Computed values

Compound & Symmetry & Case & Functional & Result & expt. \\
\hline
AgCuAl2 & P4mm & - & DFT (PBEsol) & unit-cell parameter a 2.814 Å; c-axis lattice parameter 7.524 Å & - \\
K4HgP2 & R-3m & Sr substituting for K (10-fold site), 1 in 16 & r2SCAN meta-GGA & unit-cell parameter a 5.637 Å; c-axis lattice parameter 26.88 Å; average distance from the dopant site to its 10 nearest neighbors 3.624 Å; ΔV/V (per-atom volumes) -1.433 % & - \\
ordered Ba0.5Sr0.5F2 & R-3m & - & DFT (PBE) & unit-cell parameter a 4.297 Å; c-axis lattice parameter 21.00 Å; ρ 4.465 g/cc; mean nearest-neighbour (NN) spacing 2.573 Å; minimum distance between any two atoms 2.522 Å & - \\
InSb & Cmcm & tin substituting for indium (next to 6 Sb), 1 in 12 & DFT (PBE) & unit-cell parameter a 6.153 Å; lattice parameter b 6.222 Å; c-axis lattice parameter 18.42 Å; average distance from the dopant site to its 6 nearest neighbors 3.143 Å; ΔV/V (per-atom volumes) -0.338 % & - \\
ordered W0.5Mo0.5Se1.25Te0.75 & P3m1 & vanadium substituting for molybdenum (site 1 of 2), 1 in 6 & PBE+D3(BJ) & unit-cell parameter a 3.359 Å; c-axis lattice parameter 26.04 Å; average distance from the dopant site to its 6 nearest neighbors 2.569 Å; ΔV/V (per-atom volumes) -0.368 % & - \\
Cs2SnBr3I3 & Fmm2 & - & DFT (PBE) & unit-cell parameter a 11.61 Å; lattice parameter b 11.71 Å; c-axis lattice parameter 11.77 Å & - \\
Li2NbOsO6 & R3 & palladium substituting for lithium (site 1 of 2), 1 in 8 & DFT-LDA & unit-cell parameter a 5.085 Å; c-axis lattice parameter 13.55 Å; average distance from the dopant site to its 3 nearest neighbors 2.104 Å; ΔV/V (per-atom volumes) 1.438 % & - \\
In2Ga3Al3N8 & Pm & Mn substituting for Al (site 2 of 3), 1 in 6 & DFT (PBEsol) & unit-cell parameter a 7.635 Å; lattice parameter b 3.250 Å; c-axis lattice parameter 7.779 Å; average distance from the dopant site to its 4 nearest neighbors 1.984 Å; ΔV/V (per-atom volumes) 0.549 % & - \\
ordered InP0.75As0.25 & Pm & germanium substituting for phosphorus (site 3 of 3), 1 in 12 & DFT (PBE) & unit-cell parameter a 7.005 Å; lattice parameter b 4.230 Å; c-axis lattice parameter 7.384 Å; average distance from the dopant site to its 4 nearest neighbors 2.624 Å; ΔV/V (per-atom volumes) 0.794 % & - \\
24R-SiC & R3m & - & DFT (PBE) & unit-cell parameter a 3.095 Å; c-axis lattice parameter 60.73 Å & a = 3.073, c = 52.78 Å (21R) \\
LiF & Fm-3m & palladium substituting for lithium, 1 in 27 & DFT (PBEsol) & unit-cell parameter a 4.065 Å; average distance from the dopant site to its 6 nearest neighbors 2.256 Å; ΔV/V (per-atom volumes) 4.312 % & - \\
Fe3NiB2 & Fmm2 & - & DFT-LDA & unit-cell parameter a 4.092 Å; lattice parameter b 6.929 Å; c-axis lattice parameter 7.033 Å; ρ 8.255 g/cc; mean nearest-neighbour (NN) spacing 2.088 Å; minimum distance between any two atoms 2.046 Å & - \\
spinel CdCr2S4 & Fd-3m & - & DFT (PBEsol) & unit-cell parameter a 10.16 Å & a = 10.19 Å (spinel) \\
Si3H & - & freestanding sheet & DFT (PBEsol) & unit-cell parameter a 3.847 Å; out-of-plane distance between the outermost atoms 10.03 Å & - \\
ordered InTe0.25Se0.25S0.5 & P3m1 & - & PBE+D3(BJ) & unit-cell parameter a 4.033 Å; c-axis lattice parameter 16.69 Å & - \\
ordered Hf0.25Zr0.25Ti0.5O2 & Pm & - & DFT (PBE) & unit-cell parameter a 6.238 Å; lattice parameter b 3.896 Å; c-axis lattice parameter 9.381 Å & - \\
Ni2Cu3 & R-3m & platinum substituting for nickel, 7.14% Pt & DFT (PBEsol) & unit-cell parameter a 2.493 Å; c-axis lattice parameter 30.68 Å; average distance from the dopant site to its 12 nearest neighbors 2.538 Å; ΔV/V (per-atom volumes) 1.440 % & - \\
Sc2Pb & P63/mmc & - & DFT (PBE) & unit-cell parameter a 5.123 Å; c-axis lattice parameter 6.247 Å; ρ 6.949 g/cc; mean nearest-neighbour (NN) spacing 3.013 Å; minimum distance between any two atoms 2.958 Å & - \\
B2CTe & P3m1 & - & rev-vdW-DF2 & unit-cell parameter a 3.098 Å; c-axis lattice parameter 6.166 Å; ρ 5.224 g/cc; mean nearest-neighbour (NN) spacing 1.807 Å; average interlayer spacing 6.165 Å & - \\
MoNbTe4 & P-6m2 & - & rev-vdW-DF2 & unit-cell parameter a 3.603 Å; c-axis lattice parameter 13.80 Å & - \\
PtZnGa8 & C222 & - & DFT (PBE) & unit-cell parameter a 5.711 Å; lattice parameter b 11.54 Å; c-axis lattice parameter 5.675 Å; ρ 7.265 g/cc; mean nearest-neighbour (NN) spacing 2.616 Å; minimum distance between any two atoms 2.613 Å & - \\
LuNi2B2C & I4/mmm & - & r2SCAN meta-GGA & unit-cell parameter a 3.447 Å; c-axis lattice parameter 10.54 Å; ρ 8.647 g/cc; mean nearest-neighbour (NN) spacing 1.841 Å; minimum distance between any two atoms 1.490 Å & a = 3.464, c = 10.631 Å (diffraction) \\
Pt5InP & P4/mmm & - & DFT (PBEsol) & unit-cell parameter a 3.947 Å; c-axis lattice parameter 6.977 Å & a = 3.95, c = 6.981 Å (powder, Rietveld refinement) \\
NaYF4 & R-3m & - & DFT (PBE) & unit-cell parameter a 3.951 Å; c-axis lattice parameter 19.14 Å; ρ 3.617 g/cc; mean nearest-neighbour (NN) spacing 2.276 Å; minimum distance between any two atoms 2.156 Å & NaYF4 (β, fluorite structure, Fm-3m): density 3.87 g/cm³ (298 K) \\